First-principles data

Cs3O8RbTc2 (C2/m) by r²SCAN shifted to the HSE06 gap => refractive index at 589 nm in a direction 8° from the a axis 1.44, refractive index for 589 nm light polarised parallel to the b-axis 1.67, n (λ = 589 nm, E nearly ⊥ ab) 1.73
Al2O12P3Rb3 (Cmc21) by r²SCAN shifted to the HSE06 gap => real part of the refractive index for E ∥ a at 589 nm 1.52, refractive index for 589 nm light polarised parallel to the b-axis 1.52, refractive index nc at 589 nm 1.51
LiSr2CuP2 (P-6m2) by r²SCAN shifted to the HSE06 gap => no(589 nm) 3.69, refractive index nc at 589 nm 3.33
CrHfSe4Tl (P2/m) by r²SCAN+rVV10 shifted to the HSE06 gap => refractive index for 589 nm light polarised parallel to the b-axis 3.35, refractive index at 589 nm in a direction 32° from the a axis 3.28, refractive index at 589 nm at 31° to the c axis 3.64
Bi2K3LaS6 (C2/m) by r²SCAN+rVV10 shifted to the HSE06 gap => refractive index n for 589 nm light polarised normal to (001) 2.54, refractive index for 589 nm light polarised parallel to the b-axis 2.81, real part of the refractive index for E ∥ a at 589 nm 2.81
FHNaO4PSn (Pnma) by r²SCAN+rVV10 shifted to the HSE06 gap => real part of the refractive index for E ∥ a at 589 nm 1.79, refractive index for 589 nm light polarised parallel to the b-axis 1.78, refractive index nc at 589 nm 1.71
TaC2H6SeCl5 (Cmc21) by r²SCAN+rVV10 shifted to the HSE06 gap => real part of the refractive index for E ∥ a at 589 nm 2.03, refractive index for 589 nm light polarised parallel to the b-axis 1.95, refractive index nc at 589 nm 2.00
CaCeN2 (I41/amd) by r²SCAN shifted to the HSE06 gap => no(589 nm) 3.19, refractive index nc at 589 nm 3.30
C15H10Cl2O (P-1) by r²SCAN+rVV10 shifted to the HSE06 gap => refractive index at 589 nm in a direction 15° from the b axis 1.62, refractive index at 589 nm in a direction 23° from the a axis 1.94, refractive index at 589 nm at 32° to the c axis 2.49
SrCuScSeS2 (Cmcm) by r²SCAN shifted to the HSE06 gap => real part of the refractive index for E ∥ a at 589 nm 2.84, refractive index for 589 nm light polarised parallel to the b-axis 2.68, refractive index nc at 589 nm 2.95
Ag2GeTe3 (Cc) by r²SCAN+rVV10 shifted to the HSE06 gap => refractive index at 589 nm in a direction 33° from the a axis 2.85, refractive index at 589 nm at 16° to the c axis 3.12, refractive index for 589 nm light polarised parallel to the b-axis 3.16
Co2LaO5Ra (C2/m) by r²SCAN+U shifted to the HSE06 gap => refractive index nc at 589 nm 2.26, refractive index for 589 nm light polarised parallel to the b-axis 2.32, real part of the refractive index for E ∥ a at 589 nm 2.50
H2STl2 (C2/m) by r²SCAN+rVV10 shifted to the HSE06 gap => n (λ = 589 nm, E nearly ⊥ ab) 2.54, refractive index for 589 nm light polarised parallel to the b-axis 3.09, refractive index at 589 nm in a direction 4° from the a axis 3.10
C23H22O5 (P1) by r²SCAN+rVV10 shifted to the HSE06 gap => refractive index at 589 nm at 36° to the c axis 1.57, refractive index at 589 nm in a direction 54° from the a axis 1.93, refractive index at 589 nm in a direction 35° from the b axis 2.03
GdLiS3Sr (C2/m) by r²SCAN shifted to the HSE06 gap => refractive index nc at 589 nm 2.34, RI (589 nm, ⊥ bc plane) 2.39, refractive index for 589 nm light polarised parallel to the b-axis 2.41
SnIrS (P21/c) by r²SCAN shifted to the HSE06 gap => refractive index for 589 nm light polarised parallel to the b-axis 4.33, refractive index at 589 nm in a direction 10° from the a axis 4.49, n (λ = 589 nm, E nearly ⊥ ab) 4.65
CaTiN2 (Pna21) by r²SCAN shifted to the HSE06 gap => real part of the refractive index for E ∥ a at 589 nm 2.60, refractive index for 589 nm light polarised parallel to the b-axis 2.53, refractive index nc at 589 nm 2.57
RbHfH2Cl8 (P-1) by r²SCAN+rVV10 shifted to the HSE06 gap => refractive index at 589 nm in a direction 19° from the b axis 1.71, refractive index at 589 nm at 7° to the c axis 1.84, refractive index nearly perpendicular to (100) at a wavelength of 589 nm 2.56
YAuOSe (P21) by r²SCAN shifted to the HSE06 gap => refractive index n for 589 nm light polarised normal to (001) 2.56, refractive index for 589 nm light polarised parallel to the b-axis 2.63, real part of the refractive index for E ∥ a at 589 nm 2.63
As3LiO12Zr2 (R-3c) by r²SCAN shifted to the HSE06 gap => no(589 nm) 1.74, refractive index nc at 589 nm 1.73
orthorhombic SSn (Pnma) by r²SCAN+rVV10 shifted to the HSE06 gap => real part of the refractive index for E ∥ a at 589 nm 4.86, refractive index for 589 nm light polarised parallel to the b-axis 4.67, refractive index nc at 589 nm 4.01 [experiment: SSn (Pnma): refractive index = 3.6 (single crystal, doped, infrared reflectivity)]
C8H2Cl2N2O2 (Pnma) by r²SCAN+rVV10 shifted to the HSE06 gap => real part of the refractive index for E ∥ a at 589 nm 2.26, refractive index for 589 nm light polarised parallel to the b-axis 1.49, refractive index nc at 589 nm 2.18
ZrO2 (Pnma) by r²SCAN shifted to the HSE06 gap => real part of the refractive index for E ∥ a at 589 nm 2.11, refractive index for 589 nm light polarised parallel to the b-axis 2.19, refractive index nc at 589 nm 2.12 [experiment: ZrO2 (phase not stated): refractive index = 2.19 (average index)]
PdRb2Sb2 (Cmcm) by r²SCAN+rVV10 shifted to the HSE06 gap => real part of the refractive index for E ∥ a at 589 nm 3.07, refractive index for 589 nm light polarised parallel to the b-axis 3.92, refractive index nc at 589 nm 4.36
BaF6FeLi (P312) by r²SCAN+U shifted to the HSE06 gap => no(589 nm) 1.49, refractive index nc at 589 nm 1.50
monoclinic double perovskite NiO6Sr2Te by r²SCAN+U shifted to the HSE06 gap => refractive index nearly perpendicular to (100) at a wavelength of 589 nm 1.98, refractive index at 589 nm in a direction 13° from the b axis 1.98, refractive index at 589 nm at 13° to the c axis 2.00
InCrSe3 (Cmc21) by r²SCAN+rVV10 shifted to the HSE06 gap => real part of the refractive index for E ∥ a at 589 nm 4.13, refractive index for 589 nm light polarised parallel to the b-axis 3.85, refractive index nc at 589 nm 4.08
BeCl4Sn (Pmn21) by r²SCAN+rVV10 shifted to the HSE06 gap => real part of the refractive index for E ∥ a at 589 nm 2.01, refractive index for 589 nm light polarised parallel to the b-axis 2.01, refractive index nc at 589 nm 2.05
C12H12FeO6 (P21/c) by r²SCAN+rVV10 shifted to the HSE06 gap => refractive index at 589 nm in a direction 38° from the a axis 0.07, refractive index for 589 nm light polarised parallel to the b-axis 1.52, refractive index at 589 nm at 41° to the c axis 1.68
ClH2O2Yb (P21/m) by r²SCAN+rVV10 shifted to the HSE06 gap => refractive index at 589 nm in a direction 35° from the a axis 1.76, refractive index for 589 nm light polarised parallel to the b-axis 1.82, refractive index at 589 nm at 19° to the c axis 1.83
brownmillerite Fe2O5Sr2 (Ima2) by r²SCAN+U shifted to the HSE06 gap => real part of the refractive index for E ∥ a at 589 nm 2.15, refractive index for 589 nm light polarised parallel to the b-axis 2.10, refractive index nc at 589 nm 2.10
defect chalcopyrite Al2CdTe4 (I-4) by r²SCAN shifted to the HSE06 gap+SOC => no(589 nm) 2.97, refractive index nc at 589 nm 2.96